r2SCANh predicts that PdTi2O6 (space group Cmmm) has a V/N of 10.4 Å³/atom.

r2SCAN gives cobalt pernitride (space group Pa3̄, cubic) a V/N of 7.7 Å³/atom.

r2SCAN+rVV10 predicts that nickel monocarbide (space group R3̄m, rhombohedral) has a V/N of 8.9 Å³/atom.

PBEsol gives Sr2CoRh (space group R3m) a V/N of 29.4 Å³/atom.

r2SCAN gives MgBeC (space group P4/nmm) a V/N of 9.1 Å³/atom.

r2SCAN+rVV10 predicts that WSb₂Se₅ (space group P312, trigonal) has a V/N of 25.5 Å³/atom.

r2SCAN+rVV10 gives Cd₄AsSe₂I (space group I4̄2m, tetragonal) a V/N of 30.5 Å³/atom.

r2SCAN gives CoSn₂Si₂ (space group P1, triclinic) a V/N of 21.9 Å³/atom.

r2SCAN predicts that Zr₂Nb₃Sn₃ (space group I4/m, tetragonal) has a V/N of 20.5 Å³/atom.

In the lab, SiO2 (P3221) shows a volume of 12.58 Å³/atom (298 K, diffraction). r2SCAN predicts that silica (space group C2/m, monoclinic) has a V/N of 14.5 Å³/atom.

r2SCAN+rVV10 gives La3MoAs5 (space group P63/m) a V/N of 23.1 Å³/atom.

r2SCAN+rVV10 predicts that NbAsS5 (space group C2/c) has a V/N of 24.6 Å³/atom.